Simulation summary

Within DFT (PBEsol), BiAlO₃ (No. 160) is found to have a conduction-band effective mass of 1.25 m0. Within PET-OMat-S (machine-learned potential), CoPtSi₂ (No. 6) (remark: without LO-TO splitting) is found to have a maximum zone-center phonon frequency (no LO-TO splitting) of 425 cm-1. Fe₃Au₃O₈ (No. 155) was studied in DFT (PBEsol), where its volume equals 11.9 Å³/atom. Within DFT (PBEsol), L10 AuCu (No. 123) (+0.5% biaxial strain in the (001) plane) is found to have a volume of 14.5 Å³/atom. Measurements on unstrained AuCu (P4/mmm) find a volume of 14.39 Å³/atom (diffraction). Within DFT (PBE), ordered CaZr₀.₅Ti₀.₅O₃ (No. 25) is found to have a density ρ of 3.806 g cm⁻³, a nearest-neighbor distance averaged over all atoms of 2.007 Å, a length of lattice vector a of 3.908 Å, a unit cell dimension b of 7.769 Å, a c-axis length of 4.531 Å and an average distance from the Ca site to its 12 nearest neighbors of 2.860 Å. Within DFT (PBEsol), MoIr (No. 166) (+4.5% biaxial strain in the (0001) plane) is found to have a volume of 15.6 Å³/atom. In the lab, unstrained MoIr (Pmma) shows a volume of 14.64 Å³/atom (diffraction). ZrO2 (Pca21) (-1.5% biaxial strain in the (001) plane) was studied in PBE0@PBE, where its theoretical minimum direct band gap equals 6.684 eV. As measured, unstrained ZrO2 (monoclinic, P21/c) has a smallest direct gap of 5.3 eV (electron energy loss spectroscopy). Cs₂PbBrI₅ (No. 107) was studied in PW91 (remark: doubtful: it includes the strain energy of another functional's geometry), where its ΔE_f equals -1.02 eV/atom. Within GFN1-xTB (tight binding), WZ indium arsenide (remark: without LO-TO splitting) is found to have a maximum zone-center phonon frequency (no LO-TO splitting) of 232 cm-1. Measurements on InAs (P63mc) find a highest zone-centre phonon of 217.2 cm⁻¹ (nanostructure, 78 K, Raman scattering). Within GFN1-xTB (tight binding), W3MoS4Se4 (P3m1) is found to have a conduction-band effective mass of 1.01 m0. Within MACE-MPA-0 (machine-learned potential), Sr₃HfRuO₇ (No. 107) is found to have an elastic stiffness c44 of 59.80 GPa. La₄Y₂O₉ (No. 12) (+1% biaxial strain in the (001) plane) was studied in MACE-MPA-0 (machine-learned potential), where its volume equals 15.8 Å³/atom. Within AM05, ordered In₀.₄Ga₀.₆P (No. 160) is found to have a theoretical band-gap energy of 0.85 eV. Measurements on In0.4Ga0.6P (alloy, F-43m) find a band gap of 1.85 eV (approximate; 30-35 nm film made by In ion implantation of GaP(111) and annealing). ordered Sr₀.₇₅Ca₀.₂₅Se (No. 65) (-0.8% biaxial strain in the (001) plane) was studied in DFT (PBE), where its length of lattice vector a equals 8.726 Å, its unit cell dimension b equals 12.34 Å, its c-axis length equals 4.421 Å, its density ρ equals 4.317 g cm⁻³, its nearest-neighbor distance averaged over all atoms equals 3.063 Å and its minimum first-shell distance around Se equals 3.028 Å. Within DFT (PBE), TiBiLa₂O₆ (No. 146) (remark: doubtful: it includes the strain energy of another functional's geometry) is found to have a ΔE_f of -2.74 eV/atom. ordered AlP₀.₂₅As₀.₇₅ (No. 215) (+1% uniaxial strain along [001]) was studied in r2SCAN meta-GGA, where its volume equals 22.4 Å³/atom. SiGe (Pmma) (-2% biaxial strain in the (010) plane) was studied in Tersoff (force field) (remark: without LO-TO splitting), where its maximum zone-center phonon frequency (no LO-TO splitting) equals 542 cm-1. In the lab, Si0.5Ge0.5 (diamond-type random alloy, Fd-3m) shows a highest zone-centre phonon of 490 cm⁻¹ (film, 300 K, Raman scattering). ordered In₀.₅Ga₀.₅P₀.₇₅Sb₀.₂₅ (No. 6) was studied in SevenNet-0 (machine-learned potential) (remark: without LO-TO splitting), where its maximum zone-center phonon frequency (no LO-TO splitting) equals 323 cm-1. Within DFT (PBE), La₂CdTe₄ (No. 122) is found to have a volume of 32.6 Å³/atom. B2 NbRu (Pm-3m) was studied in r2SCAN meta-GGA, where its density of states within about 0.2 eV of the Fermi energy equals 1.497 states/eV per atom and its average Fermi velocity equals 3.241 10⁵ m/s. GaB₅N₃P₃ (No. 156) was studied in DFT-LDA, where its density of states within about 0.4 eV of the Fermi energy equals 0.256 states/eV per atom. CuInCr₄S₈ (No. 216) was studied in MACE-MPA-0 (machine-learned potential), where its speed of sound (longitudinal, polycrystalline) equals 5.647 km s⁻¹, its shear sound speed (polycrystalline) equals 2.993 km s⁻¹ and its elastic Debye temperature θ_D equals 375.8 K. Within DFT (PBEsol), ZrSi7C5Ge3 (Pm) is found to have a volume of 13.4 Å³/atom. ordered Hf₀.₂₅Zr₀.₇₅Si₂ (No. 38) (on the lattice of HfTi3Si8) was studied in r2SCAN meta-GGA, where its density of states within about 0.4 eV of the Fermi energy equals 0.190 states/eV per atom.